DFT results

crystal & symmetry & case & functional & result & experimental value \\
\hline
sodium manganese selenide NaMnSe$_2$ & P3m1 & - & r2SCAN meta-GGA & Se p-orbital weight at the Fermi level E$_F$ 81 % & - \\
Sc2Pd6B & P4/mmm & - & r2SCAN meta-GGA & density 9.03 g/cm³; energy above the convex hull of competing phases 50 meV/atom; E$_{coh}$ 5.07 eV per atom; electronic DOS g(E$_F$) 0.46 per eV per atom & - \\
barium yttrium gallium telluride Ba$_2$YGaTe$_5$ & Cmc2$_1$ & - & r2SCAN meta-GGA & net spin moment 0.00 μ_B/atom & - \\
LiNbIrGa intermetallic & F-43m & - & DFT (PBE) & volume 14.6 A^3/atom & - \\
NaLi(N$_3$)$_2$ & C2/m & compare: mixture & RPBE & GGA-RPBE energy gap 4.08 eV & - \\
Au$_2$CdSn$_7$ intermetallic & R3m & - & r2SCAN meta-GGA & energy above the convex hull of competing phases 36 meV/atom; electronic DOS g(E$_F$) 0.26 per eV per atom & - \\
NiTeSe & P2$_1$/c & - & r2SCAN meta-GGA & net spin moment 0.00 μ_B/atom & - \\
CsRbPt & Pnma & - & r2SCAN meta-GGA & density 6.03 g/cm³; energy above the convex hull of competing phases 70 meV/atom; E$_{coh}$ 2.45 eV per atom & - \\
calcium yttrium sulfide Ca$_2$Y$_2$S$_5$ & C2/m & - & DFT (PBE) & net spin moment 0.00 μ_B/atom & - \\
protactinium boride PaB$_2$ & P6/mmm & spin polarization neglected & r2SCAN meta-GGA & bulk modulus B 199 GPa & - \\
nickel tungsten oxide NiWO$_4$ & Cmcm & - & r2SCAN+U & volume 12.8 A^3/atom & NiWO4 (P2/c): volume = 10.65 Å³/atom (diffraction) \\
LiGeReO6 & P312 & - & HSE06 hybrid DFT & computed minimum direct band gap 2.86 eV & - \\
WNiIr intermetallic & Imm2 & - & r2SCAN meta-GGA & net spin moment 0.00 μ_B/atom & - \\
lithium iron vanadium oxide LiFeVO$_4$ & Cmcm & - & r2SCAN+U & density 3.83 g/cm³; energy above the convex hull of competing phases 12 meV/atom & - \\
potassium tantalum tungsten oxide K$_2$TaWO$_6$ & Fm-3m & - & DFT (PBE) & ΔE$_f$ -2.38 eV per atom & - \\
LiBO$_2$ & Pna2$_1$ & - & HSE06 hybrid DFT & electronic dielectric constant 2.76; min. optical phonon freq. (Γ point) 254 cm^-1; highest Γ-point phonon frequency including LO–TO splitting 1245 cm^-1 & - \\
Ac$_2$InSe$_4$I & Pbam & - & r2SCAN meta-GGA & volume 30.0 A^3/atom & - \\
KBa$_4$Sb$_3$O & I4/mcm & - & r2SCAN+rVV10 & density 4.98 g/cm³; energy above the convex hull of competing phases -49 meV/atom; E$_{coh}$ 3.92 eV per atom & - \\
lithium palladium hydride Li$_2$PdH$_6$ & Fm-3m & - & r2SCAN meta-GGA & ΔE$_f$ -0.24 eV per atom & - \\
CuO$_{6}$Pb$_{2}$Te & #87 & - & r2SCAN+rVV10 & net spin moment 0.00 μ_B/atom & - \\
Co₃CeB₂ & P6/mmm, hexagonal & - & r2SCAN meta-GGA & maximum local magnetic moment 0.72 Bohr magnetons; μ_0M_s 0.00 T; magnitude of the spin polarisation P at the Fermi energy 40 %; energy gain of the FM state over the most stable alternative spin configuration -24 meV per magnetic atom & - \\
sodium silver oxide NaAgO & I4/mmm & - & r2SCAN meta-GGA & density 4.77 g/cm³; energy above the convex hull of competing phases -37 meV/atom; E$_{coh}$ 3.17 eV per atom & - \\
Sb2O3 & Cmc21 & - & r2SCAN+rVV10 & net spin moment 0.00 μ_B/atom & - \\
VOCl2 & Imm2 & - & r2SCAN+rVV10 & volume 18.5 A^3/atom & - \\